First-principles data

Formula, Symmetry, System, Method, Remark, Result, experiment
alpha-gallium phosphate, -, under uniaxial strain of -0.5% in the [11-20] direction, DFT (PBE), -, lattice constant a 5.008 Å; lattice constant c 11.27 Å; density 3.363 g/cm³; mean distance to the nearest neighbour 1.596 Å; shortest distance from O to its first shell of neighbours 1.546 Å; longest distance from O to its first shell of neighbours 1.547 Å, "unstrained GaPO4 (P3121): a = 4.9, c = 11.05 Å (single crystal); unstrained GaPO4 (trigonal, P3121): density = 3.567 g/cm³"
Ni2AgIn, P-6m2, -, DFT (PBEsol), -, lattice constant a 5.004 Å; lattice constant c 8.753 Å; density 8.927 g/cm³; mean distance to the nearest neighbour 2.556 Å; shortest distance from In to its first shell of neighbours 2.597 Å; longest distance from In to its first shell of neighbours 3.235 Å, -
TaNbP2, Pmm2, -, DFT (PBEsol), -, lattice constant a 3.289 Å; lattice constant b 3.320 Å; lattice constant c 5.698 Å; density 8.963 g/cm³; mean distance to the nearest neighbour 2.521 Å, -
Cs3LaI3Br3, R3m, at 1 GPa, DFT (PBEsol), -, lattice constant a 9.164 Å; lattice constant c 19.91 Å; density 3.985 g/cm³; mean distance to the nearest neighbour 3.155 Å; mean distance from the La site to its 6 nearest neighbours 2.976 Å, -
Cd2TeSe, P-4m2, -2.4% biaxial strain in the (110) plane, r2SCAN meta-GGA, -, lattice constant a 4.516 Å; lattice constant c 6.173 Å; density 5.700 g/cm³; mean distance to the nearest neighbour 2.704 Å; shortest distance from Se to its first shell of neighbours 2.672 Å; longest distance from Se to its first shell of neighbours 2.672 Å, -
rubidium chloride, Pm-3m, -, DFT (PBEsol), -, lattice constant a 3.888 Å; density 3.417 g/cm³; mean distance to the nearest neighbour 3.367 Å; shortest distance from Cl to its first shell of neighbours 3.367 Å; longest distance from Cl to its first shell of neighbours 3.367 Å, "RbCl (NaCl type, Fm-3m): density = 2.76 g/cm³"
FeCoB, Fmmm, -, DFT (PBE), -, lattice constant a 4.198 Å; lattice constant b 7.053 Å; lattice constant c 7.221 Å; density 7.802 g/cm³; mean distance to the nearest neighbour 2.137 Å, -
InGa3Se3S, P3m1, under 3 GPa pressure, PBE+D3(BJ), -, lattice constant a 3.721 Å; lattice constant c 15.28 Å; density 5.374 g/cm³; mean distance to the nearest neighbour 2.460 Å; shortest distance from Ga to its first shell of neighbours 2.370 Å; longest distance from Ga to its first shell of neighbours 2.578 Å, -
HfSnS2Se2, -, "ultrathin sheet, +1.5% in-plane uniaxial strain perpendicular to the shortest lattice vector", DFT (PBE), -, lattice constant a 3.706 Å; lattice constant b 6.706 Å; mean distance to the nearest neighbour 2.588 Å; height between the outermost atoms 3.071 Å; shortest distance from S to its first shell of neighbours 2.496 Å; transverse strain in the plane -0.313 %, -
ordered W0.5Mo0.5Te2, C2/m, under uniaxial strain of +0.8% in the [001] direction, rev-vdW-DF2, -, lattice constant a 28.78 Å; lattice constant b 3.530 Å; lattice constant c 6.174 Å; density 8.566 g/cm³; mean distance to the nearest neighbour 2.734 Å; shortest distance from Mo to its first shell of neighbours 2.732 Å, -
PrNi2Si2, I4/mmm, -, DFT (PBE), doubtful, lattice constant a 4.056 Å, "a = 4.047, c = 9.626 Å (diffraction)"
KBiHf2O6, Amm2, (001) in-plane biaxial strain of +0.8%, DFT (PBE), -, lattice constant a 8.369 Å; lattice constant b 5.859 Å; lattice constant c 5.929 Å; density 8.008 g/cm³; mean distance to the nearest neighbour 2.154 Å; shortest distance from Bi to its first shell of neighbours 2.175 Å, -
1T-platinum disulfide, -, (0001) in-plane biaxial strain of -2.4%, rev-vdW-DF2, -, lattice constant a 3.501 Å; lattice constant c 5.165 Å; density 7.851 g/cm³; mean distance to the nearest neighbour 2.387 Å; shortest distance from Pt to its first shell of neighbours 2.387 Å; longest distance from Pt to its first shell of neighbours 2.387 Å, "unstrained PtS2 (CdI2 type (C6), P-3m1): a = 3.54, c = 5.02 Å; unstrained PtS2 (P-3m1): density = 7.66 g/cm³ (298 K)"
GaVC2, Cm, +4.5% biaxial strain in the (001) plane, DFT (PBEsol), -, lattice constant a 27.12 Å; lattice constant b 3.426 Å; lattice constant c 5.334 Å; density 4.860 g/cm³; mean distance to the nearest neighbour 1.920 Å; shortest distance from Ga to its first shell of neighbours 2.018 Å, -
titanium diselenide, -, ultrathin sheet, DFT (PBEsol), -, lattice constant a 3.461 Å; mean distance to the nearest neighbour 2.534 Å; height between the outermost atoms 3.116 Å, -
PbSrFeBiO6, F-43m, -, DFT (PBEsol), not the ground state, lattice constant a 8.128 Å; density 8.111 g/cm³; mean distance to the nearest neighbour 2.099 Å; shortest distance from Sr to its first shell of neighbours 2.879 Å; longest distance from Sr to its first shell of neighbours 2.879 Å, -